We ran LDA on a P substitutional on C (P_C) in V2CN in P4/mmm (1 of 8 replaced) and found that its average DOS within approximately ±0.4 eV of the Fermi level is 0.671 states/eV per atom.
When the (10-11) surface plane of GeSb2Te4 (GST-124) in R-3m (3.7 Å slab) is calculated with PBEsol, the average DOS within approximately ±0.2 eV of the Fermi level is 0.504 states/eV per atom.
When the (010) surface plane of Nb2O5 (diniobium pentoxide) in Pmmn (19.5 Å slab) is calculated with HSE06@PBE, the calculated direct band gap is 3.888 eV. When bulk Nb2O5 (orthorhombic, Pbam) is measured, the band gap is 3.5 eV.
When the (001) surface plane of InCl (indium monochloride) in Cmcm (6.7 Å slab) is calculated with PBEsol, the conduction band minimum below the vacuum level is 3.2 eV.
We ran LDA on SbSI (antimony sulphoiodide) in Pnma and found that its directionally averaged hole effective mass (harmonic mean) is 0.571 m₀.
When the (100) surface plane of SiO2 (silicon(IV) oxide) in I41/amd (5.3 Å slab) is calculated with PBE, the surface energy per unit area is 1.1 J/m^2. Experimentally, SiO2 (amorphous) has a mean surface energy of 0.27 J/m² (surface enthalpy).
We ran LDA on BaSe2 (barium diselenide) in C2/c and found that its volume is 31 A^3/atom. Experiment gives it a volume of 33.10 Å³/atom (diffraction).
We ran LDA on HfMnCoNi in F-43m and found that its unit-cell parameter a is 5.890 Å.
When YSc3Ga2N6 in Pmm2 is calculated with RPBE (remark: doubtful: it includes the strain energy of another functional's geometry), the formation energy per atom is -1.2 eV per atom.
When ordered Sn0.5Ge0.5BiSbTe4 in C2/m is calculated with PET-MAD-S 1.6 (machine-learned potential), the arithmetic mean of the Voigt and Reuss shear moduli is 14.16 GPa, the polycrystalline Young's modulus (Hill) is 38.28 GPa, the max. Γ phonon freq. (computed cell) is 146.7 cm-1, the Poisson's ratio (Voigt–Reuss–Hill average) is 0.351, the longitudinal sound velocity v_l (polycrystalline) is 2.968 km s⁻¹ and the shear sound speed (polycrystalline) is 1.420 km s⁻¹.
When a neutral Se vacancy in WMoSe2Te2 in P-6m2 (24-atom cell, from the pure elements) is calculated with rev-vdW-DF2, the formation energy is 3.4 eV.
We ran PBE on the NiCo2SiGe (11-20) surface in P-6m2 (3.8 Å slab) and found that its WF is 4.6 eV.